monoclinic CuF2 by vdW-DF2 → E_form -1.81 eV atom⁻¹; vs expt.: formation enthalpy = -126.9 kcal/mol (298 K)
hcp Ru (P63/mmc) by DFT-PBEsol → bulk modulus B 349 GPa; vs expt.: bulk modulus = 320.8 GPa (300 K)
Cu6 La4 Mn1 S10 (P-1) by DFT-PBE → m_spin(Mn) 4.17 μB
jadarite NaLiHSiB3O8 by B3LYP → mean atomic volume 10.2 Å³ per atom; vs expt.: volume = 9.90 Å³/atom (298 K, diffraction)
zinc-blende BN by B3LYP (remark: without LO-TO splitting) → highest phonon wavenumber at q = 0 (without LO–TO splitting) 1052 cm-1; vs expt.: highest zone-centre phonon = 1056 cm⁻¹ (zinc blende (cubic), Raman scattering)
K1 O10 V4 (Cmcm) by DFT-PBE → E_form -2.35 eV atom⁻¹
C2 Mg1 Na2 O6 (R-3) by optB86b-vdW, Reuss's bound, as under hydrostatic pressure → bulk modulus B 70 GPa; vs expt.: bulk modulus = 68.6 GPa (single crystal, synchrotron single-crystal XRD in a diamond-anvil cell)
Ba2YGaTe5 (Cmc21) by SCAN → a-axis lattice constant 4.485 Å, b lattice parameter 20.439 Å, lattice parameter c 14.218 Å; vs expt.: a = 4.441, b = 20.035, c = 14.053 Å (153 K, diffraction, on the paper's own axes)
orthorhombic bixbyite Mn2O3 by LAK → m_spin(Mn) 3.38 μB; vs expt.: ordered moment = 3.5 μB (for Mn, 2 K, neutron powder diffraction)
LiSn2As2 (R-3m) by HSE06+D3 → E_form -0.31 eV atom⁻¹
full-Heusler Ru2VGe by RPBE → m_spin(V) 1.00 μB
Ba1 O12 Sm2 Ti4 (Pm) by PBE0 → a-axis lattice constant 12.142 Å, b lattice parameter 7.598 Å, lattice parameter c 22.492 Å, lattice parameter β 90.40 deg
W (Im-3m) by SCAN → modulus of elasticity in shear (isotropic) 157 GPa, E (polycrystalline average) 407 GPa, polycrystalline Poisson's ratio ν 0.294, elastic stiffness coefficient c11 570 GPa, elastic stiffness coefficient c12 210 GPa, elastic stiffness coefficient c13 210 GPa; vs expt.: shear modulus = 152 GPa (single crystal, same in all directions), Young's modulus = 407 GPa (bcc, 293 K), Poisson's ratio = 0.28 (bcc), C11 = 517 GPa (single crystal, 298 K), C12 = 198 GPa (bcc)
CuAl2O4 spinel by vdW-DF2 → magnetization M 0.14 Bohr magnetons per atom
CuAs2O4 (P42/mbc) by r2SCAN0 → a-axis lattice constant 8.608 Å, lattice parameter c 5.514 Å; vs expt.: a = 8.592, c = 5.573 Å (tetragonal trippkeite (schafarzikite type), crystal structure determination)
stolzite (PbWO4) by AM05 → elastic stiffness coefficient c33 89.3 GPa, elastic stiffness coefficient c44 22.3 GPa, elastic stiffness coefficient c66 36.6 GPa